DFT results

At the r2SCANh level, Ac4AsP3 [Pm-3m] shows a computed least direct gap of 0.75 eV and a density of 6.99 g/cm³.
According to r²SCAN, cubic rubidium calcium fluoride has a volume of 18 Å³ per atom. Experiment gives it a volume of 17.56 Å³/atom (diffraction).
According to r2SCAN+rVV10, Sr16AgAu28 [P2/m] has a bulk modulus of 58 GPa.
At the r2SCAN+U level, CoAsO4 [P3121] shows a bulk modulus of 32 GPa.
According to r²SCAN, Cu3GaS4 [I-42m] has a shear modulus of 27 GPa and a Young's modulus of 72 GPa.
According to r²SCAN, Bi2CdO4 [I4/mmm] has an energy of formation of -1.2 eV per atom.
According to G0W0@r2SCAN (with r2SCAN's spin-orbit coupling added), WZ aluminum arsenide has a computed least direct gap by G0W0 with spin-orbit coupling of 2.81 eV and a computed excess of the least direct gap over the band gap by G0W0 with spin-orbit coupling of 0.14 eV.
According to r²SCAN, Ba18Y11BiMo6O54 [P-1] has an electron mass in the lightest direction of 1.73 mₑ, an electron mass in the heaviest direction of 9.59 mₑ, an electrons' distance to the next band at their edge of 0.14 eV, an electrons' least distance to the next band, among the states near their edge of 0.00 eV, a distance from the electrons' edge to the other spin's of 0.00 eV and a holes' distance to the next band at their edge of 1.54 eV.
At the r2SCAN+U+rVV10 level, LiCuO2 [P-1] shows a density of 4.30 g/cm³ and an energy above competing phases of 39 meV/atom.
At the GGA-PBEsol level, neodymium hexaboride [Pm-3m] shows a shear modulus of 112 GPa and a Young's modulus of 279 GPa.
At the r²SCAN level, Zr4GeSi [P4/mcc] shows a volume of 20 Å³ per atom.
According to r2SCAN+rVV10, sulvanite copper niobium sulfide has a density of 4.25 g/cm³, an energy above competing phases of -28 meV/atom and a cohesive energy of 4.62 eV/atom.